MoSTe (space group P6_3mc), 2D sheet, 4-layer
functional: PBE+D3(BJ)
remark: doubtful
work function: 3.31 eV

GeSiO4 (space group P2)
functional: r2SCAN
static dielectric constant: 5.2

ordered Ta0.5Nb0.5C(11-20) slab (space group R-3m), 7.8 Å thick
functional: LDA
work function: 4.21 eV

Ru (space group Fm-3m), (111) surface, 11.0 Å film
functional: PBE
mean distance to the nearest neighbour: 2.627 Å
distance between the film's outermost nuclei: 8.639 Å
shortest distance between two atoms: 2.611 Å

TiSnS4 (space group P-3m1), As_S (next to 3 Ti), 25% As-doped
functional: PBE+D3(BJ)
lattice constant a: 3.546 Å
lattice constant c: 11.03 Å
mean distance from the doped site to its 3 nearest neighbours: 2.642 Å
change in volume per atom: -1.793 %

WPt6Al6 (space group Cm), V_Al^{0} (site 2 of 4), 26-atom simulation cell
functional: PBEsol
density of states within about 0.4 eV of the Fermi level: 0.432 states/eV per atom

Cd2V2O7 (space group C2/m)
functional: PET-OMat-S (machine-learned potential)
bulk modulus: 81 GPa

KYF4 (space group R-3m), (11-20) surface, 8.1 Å film
functional: PBE
ionization potential: 7.63 eV

CdAlGaS4 (space group C2)
functional: r2SCAN
theoretical band gap: 2.99 eV

GaAl2N3 (space group P3m1), neutral N vacancy (site 3 of 6), 48-atom cell, from the pure elements
functional: PBE
formation energy: 3.63 eV

TiPdSi2 (space group Pmn2_1), Pd_Ti^{0}, 32-atom simulation cell
functional: PBEsol
mean outward shift of the defect site's first shell of neighbours: -0.009 Å
largest shift of a host atom: 0.129 Å

ordered Zr0.2Ti0.8N (space group C2/m)
functional: PBEsol
density of states within about 0.4 eV of the Fermi level: 0.407 states/eV per atom

V2Mo8Ge3Si3 (space group C2), v_Mo^{0} (9-fold site), 32-atom simulation cell
functional: r2SCAN
density of states within about 0.4 eV of the Fermi level: 0.622 states/eV per atom

Na3SbSeS3 (space group R3m), Mo substituting for Sb, 1 in 4
functional: r²SCAN+rVV10
remark: doubtful: it includes the strain energy of another functional's geometry
substitution energy: -0.50 eV

bcc Fe (space group Im-3m)
functional: PBEsol
density of states within about 0.2 eV of the Fermi level: 0.951 states/eV per atom
mean Fermi velocity: 4.142 10⁵ m/s
spin polarisation near the Fermi level: 44.73 %
largest spin moment on one atom: 2.111 μB
experimental value: ordered moment 2.2 μB (for Fe, polarized neutron diffraction)

Cd3HgSSe3 (space group R3m)
functional: PBEsol
elastic constant C44: 13.49 GPa
highest zone-centre vibration of the computed cell: 256.6 cm⁻¹
Poisson's ratio (Hill average): 0.369
longitudinal speed of sound in a polycrystal: 3.492 km/s
transverse speed of sound in a polycrystal: 1.590 km/s
elastic Debye temperature: 177.0 K

Hf3Ti3Cr2N8 (space group Immm)
functional: r2SCAN
mean distance from Hf to its 6 nearest neighbours: 2.189 Å

In3Ga3Se2Te4 (space group Cm)
functional: PET-OMat-S+D3(BJ) (machine-learned potential)
formation energy: -0.34 eV per atom

W3GeSi5 (space group Fmm2), V_W^{0} (next to 1 Ge and 9 Si), vs. pure elements, 27 atoms/cell
functional: PW91
remark: doubtful: it includes the strain energy of another functional's geometry
formation energy: 2.81 eV

NaBiS2 (space group Fdd2)
functional: r2SCAN
remark: doubtful: it includes the strain energy of another functional's geometry
formation energy: -0.87 eV per atom

pilsenite (Bi4Te3) (space group R-3m), (11-20) face, 11.1 Å thick
functional: PBE+D3
remark: doubtful: it includes the strain energy of another functional's geometry
surface energy: 0.63 J/m²

TiGeO4 (space group Cmmm), (010) surface, 6.5 Å film
functional: PBE
ionization potential: 7.83 eV

BeF2 (space group P6_222), Cu_Be, 1 of 9 replaced
functional: PBEsol+D3(BJ)
net spin moment of the cell: 1 μB
largest spin moment on one atom: 0.700 μB

WCo (space group P-6m2), (11-20) surface, 6.7 Å film
functional: r2SCAN
theoretical band gap: 0.00 eV

TiSiC2 (space group P6_3mc), V_C^{0} (next to 3 Si and 1 Ti), 32-atom simulation cell
functional: PBE
remark: doubtful: the moment doesn't fit the electron count, so bands are partly filled on this k-mesh
theoretical gap between filled and empty levels: 0.000 eV

ordered InAs0.75Sb0.25(11-20) slab (space group P3m1), 4.4 Å thick
functional: PBE
mean distance to the nearest neighbour: 2.648 Å
distance between the film's outermost nuclei: 3.181 Å
shortest distance between two atoms: 2.620 Å

VMoN2 (space group P-6m2)
functional: PBEsol
formation energy: -0.93 eV per atom

HfZrW2N4O4 (space group P1)
functional: PBEsol
remark: doubtful
hole mass (harmonic mean over directions): 1.370 m_e

CsHClF(010) slab (space group Ima2), 3.4 Å thick
functional: PBEsol
distance between the film's outermost nuclei: 2.403 Å
shortest distance between two atoms: 1.036 Å

cubic AlSb(110) slab, 11.0 Å thick
functional: LDA
ionization potential: 5.01 eV
experimental value: ionisation energy 5.22 eV ((110) face)

YInO3 (space group Pm)
functional: SevenNet-0 (machine-learned potential)
highest zone-centre vibration of the computed cell: 600.8 cm⁻¹

rocksalt ScN(001) slab, 4.5 Å thick
functional: PBEsol
remark: doubtful: it includes the strain energy of another functional's geometry
surface energy: 1.36 J/m²